Computed values

G0W0 with the Bethe-Salpeter equation (from r2SCAN) run on antifluorite Na2Se finished: calculated Eg^opt (G0W0+BSE) = 3.89 eV, lowest direct exciton energy (G0W0+BSE) = 3.89 eV, calculated electron–hole binding energy counted in the optical gap E_opt = 0.33 eV
G0W0 with the Bethe-Salpeter equation (from r2SCAN) run on monoclinic CaBa3P2Cl2 (Cm, No. 8) finished: calculated Eg^opt (G0W0+BSE) = 2.05 eV, lowest direct exciton energy (G0W0+BSE) = 2.11 eV, calculated electron–hole binding energy counted in the optical gap E_opt = 0.32 eV
G0W0 with the Bethe-Salpeter equation (from r2SCAN) run on monoclinic BPO4 (P2/c, No. 13) finished: calculated Eg^opt (G0W0+BSE) = 10.11 eV, lowest direct exciton energy (G0W0+BSE) = 10.19 eV, calculated electron–hole binding energy counted in the optical gap E_opt = 0.91 eV
G0W0 with the Bethe-Salpeter equation (from r2SCAN) run on orthorhombic MgSiO3 (Pbcn, No. 60) finished: calculated Eg^opt (G0W0+BSE) = 7.55 eV, lowest direct exciton energy (G0W0+BSE) = 7.55 eV, calculated electron–hole binding energy counted in the optical gap E_opt = 0.75 eV [experiment: MgSiO3 (enstatite, Pbca): band gap 8.8 eV (300 K, normal-incidence specular reflectance)]
G0W0 with the Bethe-Salpeter equation (from r2SCAN) run on tetragonal Sr3SiO5 (P4/ncc, No. 130) finished: calculated Eg^opt (G0W0+BSE) = 6.02 eV, lowest direct exciton energy (G0W0+BSE) = 6.04 eV, calculated electron–hole binding energy counted in the optical gap E_opt = 0.48 eV
G0W0 with the Bethe-Salpeter equation (from r2SCAN) run on tetragonal Cs2SbBrCl4 (I4mm, No. 107) (remark: estimated for the indirect exciton, with the direct one at 3.96 eV) finished: calculated Eg^opt (G0W0+BSE) = 3.66 eV
G0W0 with the Bethe-Salpeter equation (from r2SCAN) run on rhombohedral calcium tungsten molybdenum oxide (Ca6WMoO12) (R-3, No. 148) finished: calculated Eg^opt (G0W0+BSE) = 3.02 eV, lowest direct exciton energy (G0W0+BSE) = 3.02 eV, calculated electron–hole binding energy counted in the optical gap E_opt = 1.72 eV
G0W0 with the Wannier-Mott model (from r2SCAN) run on hexagonal Sr5As3H (P63/mcm, No. 193) (remark: with the binding by the Wannier-Mott model) finished: calculated Eg^opt (G0W0+BSE) = 1.64 eV
G0W0 with the Bethe-Salpeter equation (from r2SCAN) run on Mg2TiO4 (P4122) finished: calculated Eg^opt (G0W0+BSE) = 4.70 eV, lowest direct exciton energy (G0W0+BSE) = 4.70 eV, calculated electron–hole binding energy counted in the optical gap E_opt = 1.38 eV
G0W0 with the Bethe-Salpeter equation (from r2SCAN) run on orthorhombic CaB2O4 (Pbcn, No. 60) (remark: estimated for the indirect exciton, with the direct one at 7.64 eV) finished: calculated Eg^opt (G0W0+BSE) = 7.47 eV
G0W0 with the Bethe-Salpeter equation (from r2SCAN) run on cubic potassium magnesium aluminum fluoride (KMgAlF6) (F-43m, No. 216) finished: calculated Eg^opt (G0W0+BSE) = 11.23 eV, lowest direct exciton energy (G0W0+BSE) = 11.23 eV, calculated electron–hole binding energy counted in the optical gap E_opt = 1.61 eV
G0W0 with the Bethe-Salpeter equation (from r2SCAN) run on zircon-type LaPO4 finished: calculated Eg^opt (G0W0+BSE) = 7.76 eV, lowest direct exciton energy (G0W0+BSE) = 7.76 eV, calculated electron–hole binding energy counted in the optical gap E_opt = 0.78 eV [experiment: LaPO4 (P21/c): optical gap 8.0 eV (host exciton creation energy near 10 K)]
G0W0 with the Bethe-Salpeter equation (from r2SCAN) run on Mg7Si2O8(OH)6 (P63) (remark: estimated for the indirect exciton, with the direct one at 7.64 eV) finished: calculated Eg^opt (G0W0+BSE) = 7.52 eV
G0W0 with the Bethe-Salpeter equation (from r2SCAN) run on Ca2WPN5 (Cc) (remark: estimated for the indirect exciton, with the direct one at 3.34 eV) finished: calculated Eg^opt (G0W0+BSE) = 3.20 eV
G0W0 with the Bethe-Salpeter equation (from r2SCAN) run on Cs2NaInH6 (R-3m) (remark: estimated for the indirect exciton, with the direct one at 3.45 eV) finished: calculated Eg^opt (G0W0+BSE) = 3.27 eV
G0W0 with the Bethe-Salpeter equation (from r2SCAN) run on Rb4SnCl6 (R-3c) finished: calculated Eg^opt (G0W0+BSE) = 4.72 eV, lowest direct exciton energy (G0W0+BSE) = 4.82 eV, calculated electron–hole binding energy counted in the optical gap E_opt = 1.39 eV
G0W0 with the Bethe-Salpeter equation (from r2SCAN) run on rhombohedral Ac2Rb2SeS3 (R3m, No. 160) (remark: estimated for the indirect exciton, with the direct one at 3.97 eV) finished: calculated Eg^opt (G0W0+BSE) = 3.75 eV
G0W0 with the Bethe-Salpeter equation (from r2SCAN) run on Cs2KYBr6 (Fm-3m) finished: calculated Eg^opt (G0W0+BSE) = 5.74 eV, lowest direct exciton energy (G0W0+BSE) = 5.74 eV, calculated electron–hole binding energy counted in the optical gap E_opt = 1.42 eV
G0W0 with the Bethe-Salpeter equation (from r2SCAN) run on AlNaGe2O6 clinopyroxene (remark: estimated for the indirect exciton, with the direct one at 6.31 eV) finished: calculated Eg^opt (G0W0+BSE) = 6.05 eV
G0W0 with the Bethe-Salpeter equation (from r2SCAN) run on rhombohedral Ba4S3Cl2 (R-3m, No. 166) (remark: estimated for the indirect exciton, with the direct one at 4.01 eV) finished: calculated Eg^opt (G0W0+BSE) = 3.87 eV
G0W0 with the Bethe-Salpeter equation (from r2SCAN) run on triclinic Ga2B3P5O20 (P1, No. 1) finished: calculated Eg^opt (G0W0+BSE) = 8.24 eV, lowest direct exciton energy (G0W0+BSE) = 8.31 eV, calculated electron–hole binding energy counted in the optical gap E_opt = 1.25 eV
G0W0 with the Bethe-Salpeter equation (from r2SCAN) run on tetragonal potassium lithium sulfide (KLi3S2) (P4/nmm, No. 129) finished: calculated Eg^opt (G0W0+BSE) = 5.13 eV, lowest direct exciton energy (G0W0+BSE) = 5.16 eV, calculated electron–hole binding energy counted in the optical gap E_opt = 0.52 eV
G0W0 with the Bethe-Salpeter equation (from r2SCAN) run on orthorhombic KAsO3 (Pbcm, No. 57) finished: calculated Eg^opt (G0W0+BSE) = 5.20 eV, lowest direct exciton energy (G0W0+BSE) = 5.20 eV, calculated electron–hole binding energy counted in the optical gap E_opt = 1.08 eV
G0W0 with the Bethe-Salpeter equation (from r2SCAN) run on TiO2-II (Pbcn) (remark: estimated for the indirect exciton, with the direct one at 3.85 eV) finished: calculated Eg^opt (G0W0+BSE) = 3.76 eV [experiment: TiO2 (Pbcn): band gap 3.18 eV (powder, nanostructure, valence-loss EELS and UV-VIS diffuse reflectance)]
G0W0 with the Wannier-Mott model (from r2SCAN) run on cubic yttrium copper antimonide (Y3Cu3Sb4) (I-43d, No. 220) (remark: with the Wannier-Mott model standing in for that equation) finished: calculated Eg^opt (G0W0+BSE) = 0.73 eV
G0W0 with the Bethe-Salpeter equation (from r2SCAN) run on alpha-ZrNCl (Pmmn) finished: calculated Eg^opt (G0W0+BSE) = 2.80 eV, lowest direct exciton energy (G0W0+BSE) = 2.80 eV, calculated electron–hole binding energy counted in the optical gap E_opt = 0.35 eV [experiment: ZrNCl (R-3m): band gap 2.5 eV]
G0W0 with the Bethe-Salpeter equation (from r2SCAN) run on tetragonal barium calcium tungsten oxide (Ba2CaWO6) (I4/m, No. 87) finished: calculated Eg^opt (G0W0+BSE) = 3.79 eV, lowest direct exciton energy (G0W0+BSE) = 3.80 eV, calculated electron–hole binding energy counted in the optical gap E_opt = 0.96 eV [experiment: band gap 3.6 eV (powder, diffuse reflectance)]